Crystal; Symmetry; System; measured; Functional; Remark; Result
BiO4P; Cmcm; at 2 GPa; -; HSE06+BSE; -; "electron–hole binding energy of the lowest direct excitonic state 0.535 eV; first bright exciton energy EX 4.966 eV; n at 589 nm including e–h interaction 2.146"
AsBiCa2K2; P4mm; -; -; MS1; -; mixing energy relative to KCaAs and KCaBi in the P4/nmm structure 14.53 meV/atom
HfMoSi; P-62m; -; -; HSE; -; lowest ω_opt(Γ) (< 0 if imaginary) 74.88 cm-1
Ba2TlO3Br; P4/nmm; -; -; GAM; -; electron effective mass 0.28 mₑ
KY2BiO6; R3; at 8 GPa; -; HSEsol; -; calculated energy gap 3.26 eV
Ag2Al2Cu3; C2/m; -2% axial strain in the [001] direction; -; r²SCAN; -; "maximum distance from Al to its first-shell neighbors 3.012 Å; mean ε_trans 0.966 %"
AlLa2O6Y; R-3; -; -; GGA-PBEsol; -; "orientationally averaged refractive index in the long-wavelength limit 2.183; Δn (ne − no) -0.108"
As2GaIn; P4/nmm; -; -; HSE; -; formation energy from the elements -0.02 eV atom⁻¹
Ga4P3Sb; R3m; -; -; HSE; -; calculated min. direct gap 0.528 eV
double perovskite Sr2AlTaO6; Fm-3m; +2.4% uniaxial strain along [001], other dimensions held; -; r²SCAN; without LO-TO splitting; highest Γ-point phonon frequency 845 cm-1
Cs2H4Mg; I4/mmm; -0.8% axial strain in the [100] direction; -; SevenNet-l3i5+D3(BJ) (machine-learned potential); without LO-TO splitting; highest Γ-point phonon frequency 1039 cm-1
CN2Zn; R-3m; -0.8% (11-20) biaxial strain; unstrained CN2Zn (I-42d): volume 13.16 Å³/atom (293 K, diffraction); mBEEF; -; average volume per atom 10.9 Å3/atom
GaPSSe3; P1; -; -; r²SCAN; -; "unit-cell edge length a 5.767 Å; b lattice parameter 5.861 Å; unit cell dimension c 6.112 Å; calculated density 3.960 g cm⁻³; average distance from each atom to its closest neighbor 2.180 Å; shortest Se–neighbor distance in the first coordination shell 2.215 Å"
Y4Se3SCl4; Fmm2; +0.75% shear strain between [100] and [001]; -; r²SCAN+D3(BJ); -; "average distance from each atom to its closest neighbor 2.705 Å; shortest Y–neighbor distance in the first coordination shell 2.654 Å; maximum distance from Y to its first-shell neighbors 2.865 Å"
delafossite CuLaO2; R-3m; +1.2% (0001) biaxial strain; -; HSE; -; lowest ω_opt(Γ) (< 0 if imaginary) 113.4 cm-1
NaO2Y; P63/mmc; +2% axial strain in the [11-20] direction; -; DSH; -; calculated energy gap 7.01 eV
Na2HgSiS2Se2; C2; -; -; GGA-PBEsol; -; mh* (harmonic average over directions) 1.127 mₑ
Cd5CoLa; P4/mmm; -; -; HSE; -; calculated energy gap 0.00 eV
InLu2Zn; P4/mmm; -; -; PET-OMAD-S (machine-learned potential); -; average volume per atom 22.1 Å3/atom
GaGeZn2Zr2; P-6m2; -; -; PET-OMAD-S (machine-learned potential); -; formation energy from the elements -0.52 eV atom⁻¹
Au2Ir2Ni; R-3m; -; -; HSE; -; calculated energy gap 0.00 eV
L12 Pt3Ag; Pm-3m; -; -; vdW-DF3-opt2; without LO-TO splitting; highest Γ-point phonon frequency 200 cm-1
AuGaTe2; I-42d; +1.2% axial strain in the [110] direction; -; HSE; -; average volume per atom 30.2 Å3/atom
GaIn3P2Sb2; Cm; -; -; PET-OMAD-S (machine-learned potential); without LO-TO splitting; highest Γ-point phonon frequency 314 cm-1